First-principles data

* 2H-SiC in P63mc, +4.5% shear strain between [1-100] and [11-20]: r²SCAN+D4 lowest q = 0 optical phonon frequency ν_opt (minus sign if imaginary) 267.2 cm-1, average ε_∞ 6.591, long-wavelength index of refraction (isotropic average) 2.567 [experiment: unstrained SiC (2H, P63mc): refractive index 2.6686 (at 500 nm); unstrained SiC (P63mc): electronic permittivity 6.84 (along c, long-wavelength limit of Cauchy fit to measured indices)]
* tetragonal MgBr2 in I-42d: HSE computed E_g (direct) 5.526 eV [experiment: MgBr2 (P-3m1): band gap 8.2 eV]